DFT results

Crystal, Space group, Case, Theory, Remark, Maximum local spin moment [Bohr magnetons], lab value
Na16SbSe15, P3m1, -, mBEEF, -, 0.271, -
NiAgF2, R-3m, "(11-20) surface, 4.4 Å film", DFT (PBEsol), -, 1.641, -
Cs4IrO4, C2/m, -, HSEsol, -, 1.415, -
(010)-oriented TlNi3O6 surface, C2/m, 16.9 Å film, r2SCAN meta-GGA, -, 0.817, -
KSe, P-62m, "neutral K self-interstitial (K_{i}), 36-atom cell", AK13, -, 0.048, -
Tl2MnCl2Br4, I4/mmm, "neutral Cl self-interstitial (Cl_{i}), 36-atom cell", DFT (PBEsol), -, 2.830, -
CsRbMg2Bi2, P4mm, "neutral Bi vacancy (V_{Bi}) (site 2 of 2), 48-atom cell", HISS, -, 0.027, -
K3WO3F3, R3, "Cl atom occupying an O lattice site (Cl_{O}), 1 in 9", r2SCAN meta-GGA, doubtful: the result may have an error that comes from the set-up or the analysis, 0.424, -
ErGa, Cmcm, "(100) surface, 4.3 Å film", DFT (PBEsol), -, 2.389, -
CrSb3Se4S4, C2/m, -, HSE06 hybrid DFT, -, 2.937, -
MnCr2TiSe6, R3, "Sn substituting for Cr (site 1 of 2), 1 in 6", HSE06 hybrid DFT, doubtful, 4.432, -
BaTi2HfO6, Pmn21, -, HLE16, -, 1.036, -
1T-PtS2, P-3m1, "V substituting for Pt, 16.7% V", r²SCAN+D3(BJ), -, 1.489, -
CaMgS2, -, "slab model of the (001) surface, about 8 Å thick (on the ordered crystal's own axes), with Mn for the outermost Mg", HISS, -, 4.507, -
Na2PdCrF7, Imma, -, DFT (PBEsol), -, 2.665, -
BaIrPtO6, P312, -, OFR2, "doubtful: the moment doesn't fit the electron count, so bands are partly filled on this k-mesh", 1.200, -
(11-20)-oriented Sr2FeAuO6 surface, R-3, 5.6 Å film, r2SCAN meta-GGA, not the ground state, 2.401, -
Cs2MgMnCl6, I4/mmm, -, AM05, -, 4.602, -
(100)-oriented Na3VBr6 surface, C2, 13.4 Å film, r2SCAN meta-GGA, -, 1.931, -
perovskite KVF3, Pm-3m, -, r²SCAN+rVV10, not the ground state, 2.405, -
AgNi2GaF8, Cmmm, -, r²SCAN+rVV10, -, 1.763, -
Na2CrF4, P21/c, -, vdW-DF-C09, -, 3.667, -
Cr2AsPS8, Cm, -, optB88-vdW, -, 2.930, -
(010)-oriented double perovskite La2NiPtO6 surface, -, 5.7 Å film, r²SCAN+rVV10, -, 0.796, -
SnGe3Si12, P1, "neutral Si vacancy (site 2 of 12), 48-atom cell", DFT-LDA, -, 0.000, -
(111)-oriented Rb2ReCl6 surface, Fm-3m, 5.7 Å film, HSEsol, not the ground state, 2.108, -
K5AuBi2, R-3m, "neutral Au-on-Bi antisite, 32-atom cell", MS2, -, 0.005, -
cotunnite HfO2, Pnma, "Ru substituting for Hf, 1 in 8", DFT (PBEsol), "doubtful: differences from other cells or methods may come from unequal k-meshes, smearings or other settings", 1.200, -
(0001)-oriented MgMn2F6 surface, R-3, 5.1 Å film, HSE06 hybrid DFT, -, 4.486, -
orthorhombic GdAlO3, -, "Zn atom occupying an Al lattice site (Zn_{Al}), 1 in 8", DFT (PBEsol), -, 6.866, -
(100)-oriented SrMnPdAs2 surface, I-4m2, 4.2 Å film, HSEsol, -, 3.997, -
wolframite NiWO4, -, -, vdW-DF, not the ground state, 1.566, "ordered moment 2.25 μB (for Ni, by neutron diffraction, on a single crystal)"